compound; space group; system; functional; remark; result; lab value
IrRu7; Fm-3m, #225; -; r2SCAN meta-GGA; -; electron-phonon resistivity at 300 K 8.7 micro-ohm cm; -
BaPdZn2; R-3m, #166; -; DFT (PBEsol); -; Debye temperature from elastic wave velocities 184.5 K; -
CsRbK2BeAs2; R3m, #160; -; DFT (PBEsol); -; "harmonic average of the effective mass of holes over crystal directions 1.417 m₀; modulus of rigidity (Hill average) 5.51 GPa; polycrystalline Young's modulus (Hill) 14.80 GPa; frequency of the highest optical mode at Γ in the computed cell 775.4 1/cm; enthalpy of mixing ΔH_mix from the R-3m end members Cs2K2BeAs2 and Rb2K2BeAs2 3.178 meV per atom; Poisson's ratio from the Hill-averaged bulk and shear moduli 0.343"; -
Ru4NiPt3P4; P-43m, #215; -; SevenNet-0 (machine-learned potential); -; "longitudinal sound velocity vl (polycrystalline) 5.272 km s⁻¹; transverse sound velocity vt of the polycrystalline aggregate 2.074 km s⁻¹; Debye temperature from elastic wave velocities 287.4 K"; -
SrPb4Se2S3; Immm, #71; -; GW (G0W0 from HSE06); -; calculated band-gap energy 1.57 eV; -
BaSrLaNbO6; Cm, #8; -; r2SCAN meta-GGA; -; "average ε∞ 4.399; direction-averaged n(0) 2.097"; -
CsIrTe2; R-3m, #166; ε_[0001] = +2.25%, uniaxial; r2SCAN+D3(BJ)-ATM; without LO-TO splitting; ω_max(Γ) 175 1/cm; -
Cd3ZnS4; P-43m; at 1.5 GPa; SG4; -; volume per atom 22.8 Å^3/atom; -
Zr2CN; P63/mmc, #194; -; rSCAN; -; average DOS within approximately ±0.2 eV of the Fermi level 0.343 states/eV per atom; -
VCu2; P6/mmm, #191; -; MS2; -; "average DOS within approximately ±0.2 eV of the Fermi level 0.372 states/eV per atom; mean magnitude of the group velocity on the Fermi surface 3.907 10⁵ m/s"; -
IrRhCdGa; F-43m; -; rSCAN; -; "average DOS within approximately ±0.2 eV of the Fermi level 0.295 states/eV per atom; mean magnitude of the group velocity on the Fermi surface 7.728 10⁵ m/s"; -
Cs6Au2IBr3; C2; -; MN15; -; calculated band-gap energy 4.61 eV; -
LiScRhSb; F-43m; -; DFT (PBEsol); -; bulk modulus B 120 GPa; -
SrGeF6; Fm-3m; -2.4% biaxial strain in the (111) plane; HSE06 hybrid DFT; -; volume per atom 18.4 Å^3/atom; -
Sr2CdAu; Amm2; on the lattice of Sr2MgAu; DFT (PBEsol); -; "electron-phonon coupling constant λ 0.302; electronic mean free path at room temperature 8.612 nm"; -
CaHOBr; P63mc, #186; -; AFQMC; -; E_coh per atom 4.273 eV/atom; -
PbZn3S2Te2; R3m, #160; lattice parameters set to CdZn3S2Te2 values; r2SCAN+SOC; -; calculated lowest direct bandgap 0.797 eV; -
1T-niobium(IV) selenide; -; ε_[1-100] = -0.75%, uniaxial; GFN1-xTB (tight binding); without LO-TO splitting; ω_max(Γ) 274 1/cm; -
In2O3; Pnnm; -; DFT (PBEsol); -; volume per atom 17.7 Å^3/atom; In2O3 (R-3c): volume 12.61 Å³/atom (diffraction)
Cs2SrFeO6; Fm-3m, #225; -; HSE06 hybrid DFT; not the ground state; maximum atom-resolved spin moment 2.219 μ_B; -
Zn4S3O; P-43m, #215; -; r2SCAN meta-GGA; doubtful; "mean κ_lat (T = 300 K) 20.74 W/mK; isotopically pure lattice thermal conductivity κ_pure at room temperature, averaged over x, y and z 21.79 W/mK"; -
Ca3MgCu2; P4/mmm, #123; ε_biax = -0.5% in the (100) plane; LDA (VWN); -; average DOS within approximately ±0.2 eV of the Fermi level 0.840 states/eV per atom; -
AgNaSn2Br6; R3, #146; -; r2SCAN meta-GGA; -; lowest optical phonon frequency at Γ (imaginary shown as negative) 29.57 1/cm; -
PdC2; Pa-3, #205; -; SCAN+rVV10; -; average DOS within approximately ±0.4 eV of the Fermi level 0.304 states/eV per atom; -